## orthorhombic PtSi (Pnma), at 3 GPa
LDA results
volume: 14.5 Å³ per atom
experimental value: PtSi (Pnma) at ambient pressure: volume 14.95 Å³/atom (diffraction)

## ordered Sn0.5Ge0.5O2 (P2_1/c)
PBEsol results
lowest optical phonon at the zone centre (negative if imaginary): 50.78 cm⁻¹

## Ga3AlAs4 (Pm), +1% biaxial strain in the (001) plane
HSE06@PBE results
theoretical smallest direct gap: 1.356 eV
experimental value: Ga0.75Al0.25As (alloy, F-43m): band gap 1.81 eV (film, 300 K, direct, reflectivity)

## HfTi2MoN4 (P3m1), at p = 1.5 GPa
PBE results
density of states within about 0.2 eV of the Fermi level: 0.586 states/eV per atom

## Y2AlGaO6 (R3)
HSE06@PBE results
theoretical band gap: 5.07 eV

## TiV2MoN4 (P-3m1), P-3m1 atomic arrangement with 9% mixed pairs
TPSS results
theoretical band gap: 0.00 eV

## PbCaNbSnO6 (F-43m)
SevenNet-0 (machine-learned potential) results
volume: 13.8 Å³ per atom

## WTi3Si4 (Pmm2), ε_biax = -1% in the (010) plane
PW91 results
density of states within about 0.2 eV of the Fermi level: 0.464 states/eV per atom

## RhCo (Imma)
SevenNet-l3i5 (machine-learned potential) results
volume: 12.5 Å³ per atom

## ordered AlAs0.5Sb0.5 (R3m), +4.5% shear, axes [1-100] and [0001]
PBE+D3(BJ) results
energy relative to the unstrained cell: 4.886 meV/atom
shear stress: 1.320 GPa

## α-GeTe (R3m), -1.6% biaxial strain in the (0001) plane
PBEsol results
energy relative to the unstrained cell: 4.504 meV/atom
mean in-plane stress, positive in tension: -1.701 GPa

## ordered Cd0.5Zn0.5S (R3m)
optB88-vdW results
volume: 23.2 Å³ per atom

## HfTi6C7 (R-3m)
GFN1-xTB (tight binding) results
remark: without LO-TO splitting
highest zone-center phonon frequency: 642 cm⁻¹

## MnNF (Pmn2_1), +2% uniaxial deformation along [001]
PBEsol results
net magnetic moment: 0.65 μB per atom

## Cd2Mn2SeTe3 (Cm), ε_biax = +4.5% in the (001) plane, all other strains zero
PBEsol results
largest spin moment on one atom: 4.216 μB
mean in-plane stress, positive in tension: 3.730 GPa

## GeVCSn (P-4m2), keeping the GeSiCSn lattice
LDA results
net magnetic moment: 0.00 μB per atom

## Li4AgInSn2 (R-3m)
PBE results
formation energy: -0.32 eV per atom

## CaFe2Te4 (Imma)
PBE results
density: 5.549 g/cm³
mean distance to the nearest neighbour: 2.730 Å
lattice constant a: 8.032 Å
lattice constant b: 8.033 Å
lattice constant c: 12.28 Å
mean distance from the Te site to its 4 nearest neighbours: 2.764 Å

## Sr2PtSO6 (C2/m)
PBEsol results
density: 5.921 g/cm³
mean distance to the nearest neighbour: 1.888 Å
lattice constant a: 10.10 Å
lattice constant b: 5.242 Å
lattice constant c: 5.597 Å
β of the conventional cell: 109.4 °

## 4H-gold (P6_3/mmc), +1.5% uniaxial deformation along [0001]
EAM (force field) results
energy relative to the unstrained cell: 1.308 meV/atom
uniaxial stress, positive in tension: 1.637 GPa

## Zr4CN3 (Pm-3m)
TPSS results
formation energy: -1.69 eV per atom

## CdMnTe2 (P-3m1), -2% uniaxial deformation along [0001]
MACE-MPA-0 (machine-learned potential) results
energy relative to the unstrained cell: 1.403 meV/atom
uniaxial stress, positive in tension: -0.832 GPa

## TaCoSi (Pnma)
PBE results
net magnetic moment: 0.00 μB per atom

## Au2AlSn (P-6m2), -1.5% uniaxial deformation along [0001]
revPBE results
lowest optical phonon at the zone centre (negative if imaginary): 45.04 cm⁻¹